BiInSb2Te6 (space group Cm), sheet, 2 layers by DFT (LDA) -> calculated minimum direct band gap 0.545 eV
Cs2O (space group R-3m), (11-20) surface, 8.5 Å film by hybrid DFT (HSE06) -> calculated minimum direct band gap 1.411 eV [experimental value: bulk Cs2O (R-3m): smallest direct gap = 2.2 eV (powder, 4.2 K, optical absorption)]
Mg2CaSn2S5 (space group I4/mmm) by DFT-PBE (remark: doubtful: the gap is so narrow that the bands may be crossed or inverted) -> calculated minimum direct band gap 0.039 eV
PbSnSe₂(11-20) surface (space group R-3m), 8.5 Å thick film by HSEsol -> calculated minimum direct band gap 1.263 eV
Al₂SeS (space group R3m), 2D sheet, 1-layer by HSE06@PBE -> calculated minimum direct band gap 3.496 eV
HfGeO₄(100) surface (space group Cmmm), 6.6 Å thick film by BLYP -> calculated minimum direct band gap 1.597 eV
MgGeP₂(010) surface (space group Pna2₁), 12.2 Å thick film by hybrid DFT (HSE06) -> calculated minimum direct band gap 2.420 eV [experimental value: bulk MgGeP2 (sphalerite, F-43m): band gap = 2.0 eV]
LiBGeO₄(100) surface (space group I-4), 11.3 Å thick film by hybrid DFT (HSE06) -> calculated minimum direct band gap 5.399 eV
HfZrO₄(100) surface (space group P2₁), 15.1 Å thick film by HSE06@PBE -> calculated minimum direct band gap 5.403 eV
monoclinic InTaO₄(010) surface, 17.4 Å thick film by HSE06@PBE -> calculated minimum direct band gap 4.901 eV
Pd₃P₂S₈ (space group P-3m1), 2D sheet, 2-layer stack by vdW-DF -> calculated minimum direct band gap 1.736 eV
ScGeBiTe₄ (space group R3m), 2D sheet, 1-layer by HSEsol -> calculated minimum direct band gap 1.253 eV